When trigonal CaPm4S4 (calcium promethium sulfide) [P3m1, No. 156] is calculated with r²SCAN+rVV10 (remark: 4f moments left out), the largest atomic moment is 0.08 μB, the magnetisation is 0.00 T, the size of the spin polarisation at Fermi level is 19 % and the lead of parallel spins over the best other order is 77 meV per magnetic atom.
When Sc4PtB2As [I4/mcm] is calculated with r2SCAN meta-GGA (remark: the magnetic order is undecided), the largest atomic moment is 0.07 μB, the magnetisation is 0.06 T, the size of the spin polarisation at Fermi level is 13 % and the lead of parallel spins over the best other order is 2.4 meV per magnetic atom.
When orthorhombic Cs2FeO(PO4) [Ama2, No. 40] is calculated with r²SCAN+U, the largest atomic moment is 3.66 μB, the magnetisation is 0.00 T and the lead of parallel spins over the best other order is -241 meV per magnetic atom.
When tetragonal LiTiF4 (lithium titanium fluoride) [I-4m2, No. 119] is calculated with r2SCAN meta-GGA, the largest atomic moment is 0.69 μB, the magnetisation is 0.00 T and the lead of parallel spins over the best other order is -29 meV per magnetic atom.
In the lab, MnAlF5 (phase not stated) shows an ordered moment of 4.05 μB (for Mn, 1.2 K). We ran r²SCAN+rVV10 on MnAlF5 [Cmcm] and found that its largest atomic moment is 4.15 μB, its magnetisation is 0.00 T and its lead of parallel spins over the best other order is -4 meV per magnetic atom.
When monoclinic Sr2HfReO6 (strontium hafnium rhenium oxide) [P21/c, No. 14] is calculated with r2SCAN meta-GGA, the largest atomic moment is 1.38 μB, the magnetisation is 0.00 T and the lead of parallel spins over the best other order is -77 meV per magnetic atom.
We ran DFT (PBE) on monoclinic Ni2Mn3O8 (nickel manganese oxide) [C2/m, No. 12] and found that its largest atomic moment is 2.35 μB, its magnetisation is 0.45 T and its lead of parallel spins over the best other order is -140 meV per magnetic atom.
Measurements on Ba2NiMoO6 (Fm-3m) find an ordered moment of 2.04 μB (for Ni, neutron powder diffraction). When double perovskite Ba2NiMoO6 [Fm-3m] is calculated with r²SCAN+rVV10, the largest atomic moment is 1.66 μB, the magnetisation is 0.00 T and the lead of parallel spins over the best other order is -28 meV per magnetic atom.
In the lab, NiCr2O4 (Fddd) shows an ordered moment of 1.83 μB (for Ni, 2 K, neutron powder diffraction). In the lab, NiCr2O4 (phase not stated) shows a saturation moment per atom of 0.043 μB (saturation magnetisation at low temperature). We ran r2SCAN meta-GGA on NiCr2O4 [C2/m] (remark: the magnetic order is undecided) and found that its largest atomic moment is 2.39 μB, its magnetisation is 0.16 T and its lead of parallel spins over the best other order is -87 meV per magnetic atom.
We ran r2SCAN meta-GGA on tetragonal MnNiGe (manganese nickel germanide) [P4/nmm, No. 129] and found that its largest atomic moment is 3.53 μB, its magnetisation is 0.92 T, its size of the spin polarisation at Fermi level is 2 % and its lead of parallel spins over the best other order is 4 meV per magnetic atom.
We ran r2SCAN meta-GGA on BaOs2O6 [P-31m] and found that its largest atomic moment is 0.47 μB and its magnetisation is 0.17 T.
We ran r2SCAN meta-GGA on tetragonal UAsN [P4/nmm, No. 129] and found that its largest atomic moment is 0.57 μB, its magnetisation is 0.00 T, its size of the spin polarisation at Fermi level is 0.0 % and its lead of parallel spins over the best other order is -17 meV per magnetic atom.
We ran r2SCAN meta-GGA on orthorhombic HfFeNi2B2 (hafnium iron nickel boride) [Cmmm, No. 65] and found that its largest atomic moment is 0.98 μB, its magnetisation is 0.00 T, its size of the spin polarisation at Fermi level is 0.0 % and its lead of parallel spins over the best other order is -26 meV per magnetic atom.
We ran r²SCAN+rVV10 on orthorhombic Cs2MnFeCl6 (cesium manganese iron chloride) [Amm2, No. 38] and found that its largest atomic moment is 4.38 μB, its magnetisation is 0.00 T and its lead of parallel spins over the best other order is -76 meV per magnetic atom.
When MnAu2 (I4/mmm) is measured, the ordered moment is 3.6 μB (powder, for Mn, 0 K, neutron diffraction). When MnAu2 (tetragonal, I4/mmm) is measured, the saturation moment per atom is 1.13 μB (in a saturating field, field-induced ferromagnetic state, fields up to 300 kOe, pulsed-field magnetization). When orthorhombic intermetallic MnAu2 [Pnma, No. 62] is calculated with r2SCAN meta-GGA, the largest atomic moment is 4.27 μB, the magnetisation is 0.00 T, the size of the spin polarisation at Fermi level is 0.0 % and the lead of parallel spins over the best other order is -20 meV per magnetic atom.
We ran r2SCAN meta-GGA on orthorhombic intermetallic CePtIn4 [Cmcm, No. 63] and found that its largest atomic moment is 1.05 μB and its size of the spin polarisation at Fermi level is 0.0 %.
When triclinic Na4NiO4 (sodium nickel oxide) [P-1, No. 2] is calculated with r2SCAN meta-GGA, the largest atomic moment is 1.14 μB and the magnetisation is 0.20 T.
We ran r2SCAN meta-GGA on LiPd2F5 [Cc] and found that its largest atomic moment is 1.34 μB, its magnetisation is 0.00 T and its lead of parallel spins over the best other order is -91 meV per magnetic atom.
We ran r²SCAN+U on tetragonal Co7O8 (cobalt oxide) [I-4m2, No. 119] and found that its largest atomic moment is 2.72 μB, its magnetisation is 0.44 T and its lead of parallel spins over the best other order is -110 meV per magnetic atom.
When cubic Dy3ZnC (dysprosium zinc carbide) [Pm-3m, No. 221] is calculated with r²SCAN+rVV10 (remark: 4f moments left out), the largest atomic moment is 0.24 μB, the magnetisation is 0.11 T, the size of the spin polarisation at Fermi level is 67 % and the lead of parallel spins over the best other order is 55 meV per magnetic atom.
We ran r2SCAN meta-GGA on orthorhombic Li4MgFeN4 (lithium magnesium iron nitride) [Pmmn, No. 59] and found that its largest atomic moment is 1.36 μB, its magnetisation is 0.00 T and its lead of parallel spins over the best other order is -6 meV per magnetic atom.
When rhombohedral CrVO3 (chromium vanadium oxide) [R3c, No. 161] is calculated with r²SCAN+U (remark: the magnetic order is undecided), the largest atomic moment is 2.39 μB, the magnetisation is 0.00 T and the lead of parallel spins over the best other order is -28.6 meV per magnetic atom.
When tetragonal PrMg2PdSi (praseodymium magnesium palladium silicide) [I4/mmm, No. 139] is calculated with r2SCAN meta-GGA (remark: 4f moments left out), the largest atomic moment is 0.10 μB, the magnetisation is 0.03 T, the size of the spin polarisation at Fermi level is 11 % and the lead of parallel spins over the best other order is 8.6 meV per magnetic atom.
We ran r²SCAN+rVV10 on monoclinic Ni(NH3)2Br2 [Cm, No. 8] and found that its largest atomic moment is 1.47 μB, its magnetisation is 0.00 T and its lead of parallel spins over the best other order is -93 meV per magnetic atom.